{"formula": "MgCdCr4Se8", "sg": "F-43m, No. 216", "case": "spins alternating (001) planes", "xc": "PBEsol+U", "largest atomic spin magnetic moment [μ_B]": 3.111}
{"formula": "ScGaAlN3", "sg": "Imm2", "xc": "GGA-PBE", "hole conductivity effective mass (directional harmonic mean) [mₑ]": 0.488}
{"formula": "ScPb2NbO6", "sg": "Amm2", "case": "+2% biaxial strain in the (001) plane", "observed": "unstrained ScPb2NbO6 (alloy, Pm-3m): band gap = 3.2 eV (optical absorption edge)", "xc": "WC", "calculated electronic band gap [eV]": 2.64}
{"formula": "trirutile-type Al2TeO6", "xc": "MACE-MPA-0+D3(BJ) (machine-learned potential)", "volume [Å3/atom]": 9.8}
{"formula": "Mg10Al3Tl", "sg": "Cm", "xc": "PET-MAD-S 1.6 (machine-learned potential)", "wavenumber of the lowest-lying optical phonon at the Brillouin zone centre (negative if imaginary) [cm⁻¹]": 59.47}
{"formula": "SnSSe", "sg": "P-3m1", "xc": "rev-vdW-DF2", "Hill-averaged shear modulus GH [GPa]": 19.73, "polycrystalline Young's modulus (Hill) [GPa]": 49.35, "elastic stiffness coefficient c11 [GPa]": 108.6, "elastic stiffness coefficient c12 [GPa]": 30.55, "elastic stiffness coefficient c13 [GPa]": 14.97}
{"formula": "MgCuO2", "sg": "P-6m2, No. 187", "xc": "GGA-PBEsol", "wavenumber of the lowest-lying optical phonon at the Brillouin zone centre (negative if imaginary) [cm⁻¹]": 214.4}
{"formula": "marcasite-type RuP2", "sg": "Pnnm", "case": "at 4 GPa", "observed": "RuP2 (Pnnm) at ambient pressure: volume = 14.42 Å³/atom (diffraction)", "xc": "GGA-PBE", "volume [Å3/atom]": 14.4}
{"formula": "Sc3In2N5", "sg": "Immm", "xc": "DFT-LDA", "lattice parameter a [Å]": 3.189, "b-axis lattice constant [Å]": 4.519, "cell length c [Å]": 15.84, "crystal density [g/cm³]": 6.321, "average nearest-neighbor distance [Å]": 2.219, "distance from nitrogen to the closest atom in its first coordination shell [Å]": 2.173}
{"formula": "KLaHfTiO6", "sg": "Pmm2, No. 25", "xc": "GGA-PBEsol", "effective mass of electrons [mₑ]": 1.03}
{"formula": "HfO2", "sg": "P42/nmc, No. 137", "case": "+2% uniaxial strain along [001]", "observed": "unstrained HfO2 (P21/c): volume = 11.53 Å³/atom (diffraction)", "xc": "GGA-PBEsol", "volume [Å3/atom]": 11.0}
{"formula": "TaVC2", "sg": "P3m1, No. 156", "case": "on the lattice of TaSiC2", "xc": "GGA-PBEsol", "average nearest-neighbor distance [Å]": 1.971, "average V-site bond length (4 nearest neighbors) [Å]": 1.949}
{"formula": "SiGe11", "sg": "P3m1, No. 156", "xc": "PET-MAD-S 1.6 (machine-learned potential)", "wavenumber of the lowest-lying optical phonon at the Brillouin zone centre (negative if imaginary) [cm⁻¹]": 38.08}
{"formula": "NiSbTe4", "sg": "P2/m, No. 10", "case": "-0.8% uniaxial strain along [100]", "xc": "PBE+D3(BJ)", "DOS within ~0.2 eV of EF [states/eV per atom]": 0.594}
{"formula": "SnSi4C5", "sg": "R3m, No. 160", "case": "at 3 GPa", "xc": "GFN1-xTB (tight binding)", "remark": "without LO-TO splitting", "highest optical phonon frequency at Γ [cm⁻¹]": 895}
{"formula": "Al4HfZrC5", "sg": "R3m, No. 160", "case": "-2% biaxial strain in the (0001) plane", "xc": "SevenNet-l3i5 (machine-learned potential)", "volume [Å3/atom]": 11.7}
{"formula": "LiMnPO4", "sg": "P-421m, No. 113", "xc": "r²SCAN0", "remark": "not the ground state", "net magnetization [μB per atom]": 0.71}
{"formula": "SrAs2O6", "sg": "P-31m", "case": "on the lattice of CaAs2O6", "xc": "GGA-PBE", "Debye temperature derived from elastic moduli [K]": 538.2}
{"formula": "PdFe", "sg": "Pm-3m", "case": "on the lattice of CoFe", "observed": "unstrained Fe0.5Pd0.5 (alloy, Fm-3m): saturation moment per atom = 1.604 μB", "xc": "GGA-PBEsol", "net magnetization [μB per atom]": 1.57}
{"formula": "2H-SnS2", "sg": "P-3m1, No. 164", "case": "+3% biaxial strain in the (0001) plane", "xc": "PET-OMAD-S+D3(BJ) (machine-learned potential)", "energy relative to the unstrained structure [meV/atom]": 15.65, "mean in-plane normal stress in the tension-positive convention [GPa]": 3.797}
{"formula": "MgCuPCl", "sg": "Pmm2, No. 25", "case": "+0.75% uniaxial strain along [100]", "xc": "PW91", "DOS within ~0.2 eV of EF [states/eV per atom]": 0.261, "Fermi velocity averaged over the Fermi surface [10⁵ m/s]": 4.583, "energy relative to the unstrained structure [meV/atom]": 0.239, "σ (uniaxial, tension positive) [GPa]": 0.335}
{"formula": "WMoGe2Si2", "sg": "P4mm, No. 99", "xc": "DFT-LDA", "remark": "doubtful: it includes the strain energy of another functional's geometry", "formation energy from the elements [eV/atom]": -0.29}
{"formula": "Ti2AlN3", "sg": "C2/m, No. 12", "xc": "r²SCAN", "average Ti-site bond length (6 nearest neighbors) [Å]": 2.109}
{"formula": "WMo3S6Se2", "sg": "Pm, No. 6", "case": "+0.5% uniaxial strain along [010]", "xc": "PBE0@PBE", "calculated lowest direct bandgap [eV]": 2.581}